Benchmark for glaserite-type K3NaSe2O8

Lattice constant a
- calculated, DFT-r2SCAN: 5.84 Å
- measured: 5.906 Å (diffraction)

Lattice constant c
- calculated, DFT-r2SCAN: 7.478 Å
- measured: 7.552 Å (diffraction)

Volume
- calculated, DFT-r2SCAN: 15.78 Å³/atom
- calculated, SevenNet-0+D3(BJ) (machine-learned potential): 16.16 Å³/atom
- calculated, DFT-HSE06: 16.33 Å³/atom
- calculated, DFT-PBEsol: 15.9 Å³/atom
- calculated, LAK: 15.49 Å³/atom
- calculated, MACE-MPA-0 (machine-learned potential): 16.92 Å³/atom
- calculated, r2SCAN+rVV10: 15.34 Å³/atom
- measured: 16.29 Å³/atom (diffraction)